Within DFT-LDA, MnCo intermetallic (Amm2) is found to have a magnetic moment per atom of 0.00 Bohr magnetons per atom.
FeCo2 intermetallic (P-3m1) was studied in r2SCAN meta-GGA, where its magnetic moment per atom equals 2.07 Bohr magnetons per atom.
MoCo intermetallic (Pm-3m) was studied in RPBE, where its magnetic moment per atom equals 1.12 Bohr magnetons per atom.
the ruthenium niobium oxide RuNbO4 (Cmmm) ((100) plane strained biaxially by +2.4%, remaining dimensions unchanged) was studied in DFT (PBE), where its magnetic moment per atom equals 0.02 Bohr magnetons per atom.
Within HSEsol, the titanium vanadium oxide TiV3O6 (R3) (ε_biax = +1% in the (0001) plane) is found to have a magnetic moment per atom of 0.10 Bohr magnetons per atom.
Within DFT (PBE), the vanadium niobium oxide VNbO4 (I-4m2) (ferromagnetic (110) planes stacked antiferromagnetically) is found to have a magnetic moment per atom of 0.00 Bohr magnetons per atom.
the cerium boride CeB6 (Pm-3m) was studied in HSE06 hybrid DFT, where its magnetic moment per atom equals 0.15 Bohr magnetons per atom.
Within DFT (PBEsol), Eu2ZnAl3 intermetallic (R-3m) is found to have a magnetic moment per atom of 2.33 Bohr magnetons per atom.
Within DFT (PBEsol), Sr2GeMnO6 (P-3m1) (at 6 GPa) (remark: not the ground state) is found to have a magnetic moment per atom of 0.30 Bohr magnetons per atom.
When unstrained Er (P63/mmc) is measured, the saturation moment per atom is 9.1 μB (low-temperature saturation magnetization). Within DFT (PBEsol), Er (Fm-3m) (+0.8% uniaxial strain along [001]) is found to have a magnetic moment per atom of 2.19 Bohr magnetons per atom.
the yttrium iron antimonide Y3Fe3Sb4 (Fdd2) was studied in DFT (PBE), where its magnetic moment per atom equals 0.00 Bohr magnetons per atom.
Within r2SCAN meta-GGA, the platinum iron vanadium oxide Pt2FeVO6 (C2/c) is found to have a magnetic moment per atom of 0.00 Bohr magnetons per atom.
Within DFT-LDA, Hf2NbVO8 (Cmm2) (-3% uniaxial strain along [100]) is found to have a magnetic moment per atom of 0.17 Bohr magnetons per atom.
RuFeCS (Pmn21) was studied in DFT (PBEsol), where its magnetic moment per atom equals 0.16 Bohr magnetons per atom.
Within PBE+U, the magnesium gadolinium phosphide MgGdP2 (I41/amd) is found to have a magnetic moment per atom of 0.00 Bohr magnetons per atom.
Within optB88-vdW, FePtNi6 intermetallic (P4/mmm) (uniaxial strain ε = +3% along [110]) is found to have a magnetic moment per atom of 0.84 Bohr magnetons per atom.